Calculated properties

When MoB (I41/amd) is measured, the band gap is 0 eV (α, metallic, no gap). Within DFT (PBE), MoB in I41/amd is found to have a computed band gap of 0.00 eV.
Within HSE06@PBE, GeSiC2 in P-6m2 is found to have a computed band gap of 2.09 eV.
MgZnSSe in P3m1 (-0.5% biaxial strain in the (0001) plane) was studied in DFT (PBE), where its computed band gap equals 1.77 eV.
In experiments on V2AlC (MAX phase, P63/mmc) at ambient pressure, the band gap is 0 eV (a metal, no gap). Within DFT (PBEsol), vanadium aluminium carbide MAX phase (at 9 GPa) is found to have a computed band gap of 0.00 eV.
AuCu2In intermetallic in P-3m1 was studied in DFT (PBE), where its computed band gap equals 0.00 eV.
Experiment gives LiBr (Fm-3m) a band gap of 7.6 eV (rock salt, mostly low-temperature values). rock-salt lithium bromide was studied in HSE06 hybrid DFT, where its computed band gap equals 6.25 eV.
As measured, unstrained ZnO (zinc blende, F-43m) has a band gap of 3.27 eV. B3 zinc(II) oxide (+1.2% uniaxial strain along [110]) was studied in GW (G0W0@PBE), where its computed band gap equals 1.78 eV.
Measurements on AgI (P63mc) find a band gap of 2.8 eV (wurtzite, 300 K). Within DFT (PBEsol), β-silver(I) iodide in P63mc is found to have a computed band gap of 1.23 eV.
Experimentally, In0.5Ga0.5N (alloy, wurtzite, P63mc) has a band gap of 1.75 eV (film, 295 K, optical absorption). InGaN2 (indium gallium nitride) in I-42d was studied in r2SCAN meta-GGA, where its computed band gap equals 0.81 eV.
Experiment gives unstrained CuAl2 (CuAl2 type, I4/mcm) a band gap of 0 eV (a metal, no gap). CuAl2 in Cmcm (on the lattice of TiAl2) was studied in DFT (PBE), where its computed band gap equals 0.00 eV.
InBNAs in R3m (on the lattice of InBNP) was studied in DFT-LDA, where its computed band gap equals 0.00 eV.
Within DFT (PBE), NiRhAl intermetallic in P3m1 is found to have a computed band gap of 0.00 eV.